Calculated properties

tetragonal Co9In2Ga8 (space group P4/mmm) | r2SCAN | volume: 13 Å³ per atom
monoclinic BaSrPI (space group P2_1/m) | r2SCAN | volume: 38 Å³ per atom
rhombohedral vanadium(III) chloride (VCl3) (space group R-3c) | r2SCAN+U+rVV10 | volume: 21 Å³ per atom; vs experimental value: VCl3 (R-3): volume = 22.62 Å³/atom (diffraction)
HfTi2Al (space group P4/mmm) | r2SCAN | volume: 18 Å³ per atom
orthorhombic SrSiH2 (space group Pnma) | r2SCAN | volume: 16 Å³ per atom
cubic Nd4Zn3Al (space group Im-3m) | r2SCAN | volume: 25 Å³ per atom
orthorhombic MoCr2Si6 (space group C222) | r2SCAN | volume: 12 Å³ per atom
rhombohedral RbTl4F5 (space group R3) | PBE0 | volume: 30 Å³ per atom
monoclinic strontium selenite (SrSeO3) (space group P2_1/c) | PBE | volume: 17 Å³ per atom; vs experimental value: SrSeO3 (P21/m): volume = 15.29 Å³/atom (295 K, diffraction)
hexagonal rubidium manganese bromide (RbMnBr3) (space group P6_3/mmc) | r2SCAN | volume: 32 Å³ per atom; vs experimental value: volume = 31.55 Å³/atom (diffraction)
CsBiOF2 (space group Pnma) | r2SCAN | volume: 21 Å³ per atom
orthorhombic LiDFP (LiPO2F2) (space group Pnma) | PBE0 | volume: 12 Å³ per atom
cubic cesium hexafluoroniobate (CsNbF6) (space group Fm-3m) | PBE | volume: 31 Å³ per atom; vs experimental value: CsNbF6 (R-3): volume = 18.22 Å³/atom (diffraction)
orthorhombic chromium niobate (CrNbO4) (space group Cmcm) | r2SCAN+U | volume: 11 Å³ per atom
orthorhombic Zr2Ni3Rh3 (space group Pmmm) | r2SCAN | volume: 14 Å³ per atom
monoclinic AgCoF5 (space group C2/c) | r2SCAN | volume: 14 Å³ per atom; vs experimental value: volume = 13.41 Å³/atom (293 K, diffraction)
cubic potassium tetrafluoroiodate (KIF4) (space group Pm-3m) | PBE | volume: 27 Å³ per atom
hexagonal CsLuO2 (space group P6_3/mmc) | HSE06 | volume: 18 Å³ per atom
RbKBiAs (space group P212121) | r2SCAN+rVV10 | volume: 37 Å³ per atom
cubic Cs2LiLuCl6 (space group Fm-3m) | r2SCAN0 | volume: 28 Å³ per atom
rhombohedral caesium dichloroiodide (CsICl2) (space group R-3m) | PBE | volume: 39 Å³ per atom; vs experimental value: volume = 35.27 Å³/atom (diffraction)
hexagonal TiTaGeC (space group P6_3mc), non-spin-polarized | r2SCAN | volume: 14 Å³ per atom
orthorhombic Pb4HgS5 (space group Amm2) | r2SCAN+rVV10 | volume: 26 Å³ per atom
trigonal NaCo3S4 (space group P-3m1) | r2SCAN | volume: 17 Å³ per atom